DFT results

| Formula | Symmetry | System | Theory | Remark | Result | experimental value |
|---|---|---|---|---|---|---|
| CuPt-ordered InAlP2 | R3m | - | hybrid DFT (HSE06) | - | theoretical bandgap energy 2.12 eV | Al0.5In0.5P (alloy, F-43m): smallest direct gap 2.61 eV (film, 6e+17 carriers per cm³, p-type cladding layer in laser structure, photoreflectance) |
| triclinic gallium aluminum indium oxide (Ga$_6$AlInO$_{12}$) | P1 | - | DFT (LDA) | - | hole eff. mass (directional harmonic avg.) 3.342 m₀ | - |
| orthorhombic Ta$_2$NiSe$_5$ | - | 2D sheet, 2L | PBE+D3(BJ) | - | mean nearest-neighbour (NN) spacing 2.468 angstrom; z$_{max}$ − z$_{min}$ of the atomic positions 10.77 angstrom; mean layer spacing 6.377 angstrom | - |
| chalcopyrite CuInSe2 | I-42d | (110) surface, 4.1 Å film | DFT (LDA) | - | ionization potential 5.54 eV | CuInSe2 (I-42d): ionisation energy 5.65 eV (single crystal, (011) face, photoelectron spectroscopy) |
| fergusonite LaNbO$_4$ | - | - | DFT-PBEsol | - | theoretical bandgap energy 3.62 eV | band gap 4.35 eV (monoclinic fergusonite, powder, UV-vis diffuse reflectance) |
| trigonal lanthanum yttrium oxide (LaYO$_3$) | P3m1 | - | rev-vdW-DF2 | - | volume 15.1 A^3/atom | - |
| γ-TeO$_2$(0 1 0) surface | P2$_1$2$_1$2$_1$ | slab thickness = 7.7 Å | SevenNet-0+D3(BJ) (machine-learned potential) | - | specific surface energy 0.51 J/m2 | - |
| hexagonal Au-Cu compound AuCu(11-20) surface | P-6m2 | slab thickness = 8.6 Å | DFT-PBE | - | WF 4.81 eV | - |
| zincblende CdSe(1 1 0) surface | F-43m | slab thickness = 6.6 Å | PBE+D3(BJ) | - | electron affinity χ 4.20 eV | CdSe (hexagonal, P63mc): electron affinity 4.95 eV |
| GeSiO4 | C2 | Cl substituting for O (site 2 of 5), 1 in 24 | PBEsol+D3(BJ) | - | theoretical width of the largest electronic gap close to E$_F$ 3.958 eV; theoretical E$_{gap}$ (HOMO-LUMO) 0.000 eV | - |
| SrI2 | Pnma | (100) surface, 6.3 Å film | PET-OMAD-S (machine-learned potential) | - | specific surface energy 0.07 J/m2 | - |
| rhombohedral CuScO$_2$ | - | neutral missing Cu atom, 28-atom simulation cell | PBEsol+U | - | total magnetic moment per cell 1 μ_B; maximum site-projected spin moment 0.150 μ_B | - |
| TaSiC2 | P3m1 | neutral C vacancy (site 2 of 6), 36-atom cell | DFT-PBEsol | - | average outward relaxation of the first-neighbor shell around the defect -0.196 angstrom; largest displacement of a host atom 0.248 angstrom | - |
| chalcopyrite MgSiN$_2$(1 1 0) surface | - | slab thickness = 6.5 Å | DFT (LDA) | - | electron affinity χ 3.04 eV | - |
| monoclinic ordered GeAs$_{0.5}$P$_{0.5}$ | Cm | 2D sheet, 2L | PBE+D3 | doubtful | electron affinity χ 3.79 eV | - |
| NbWS4 | Pmmn | neutral Nb vacancy, 24-atom cell, from the pure elements | PBE+D3(BJ) | - | E$_{form}$ 6.48 eV | - |
| trigonal In$_2$GaSbAs$_2$ | P3m1 | neutral missing Ga atom (next to 1 As and 3 Sb), 48-atom simulation cell | BLYP | doubtful | total magnetic moment per cell 0.273 μ_B; maximum site-projected spin moment 0.030 μ_B | - |
| cubic ordered Al$_{0.75}$Ga$_{0.25}$P | P-43m | - | GFN1-xTB (tight binding) | - | ΔH$_{mix}$ relative to AlP (F-43m) and GaP (F-43m) -35.34 meV atom⁻¹ | - |
| rhombohedral AgHF$_2$(10-10) surface | R-3m | slab thickness = 6.7 Å | DFT-PBE | - | vertical distance between the film's topmost and bottommost nuclei 7.299 angstrom; shortest nearest-neighbor distance 1.044 angstrom | - |
| tetragonal strontium calcium titanium oxide (SrCaTi$_2$O$_6$) | I-42m | - | DFT-PBEsol | - | theoretical bandgap energy 2.24 eV | - |
| monoclinic scandium yttrium nitride (Sc$_4$YN$_5$) | C2/m | (1 0 0) face, slab thickness = 4.7 Å | DFT (r2SCAN) | - | specific surface energy 3.41 J/m2 | - |
| rhombohedral B$_{12}$AsP | R3m | Si substituting for B (site 1 of 4), substitution level 1/48 | DFT (r2SCAN) | - | theoretical width of the largest electronic gap close to E$_F$ 2.333 eV; theoretical E$_{gap}$ (HOMO-LUMO) 0.000 eV | - |
| trigonal potassium silver bromide (KAgBr$_2$) | P-3m1 | (10-10) face, slab thickness = 14.7 Å | DFT (r2SCAN) | - | ionization potential 5.67 eV | - |
| SnGe | P63mc | - | DFT-PBEsol | - | lattice constant a 4.311 angstrom; lattice constant c 7.093 angstrom; crystal density 5.567 g/cm3; mean nearest-neighbour (NN) spacing 2.643 angstrom; average bond length from Sn to its 4 closest atoms 2.646 angstrom | - |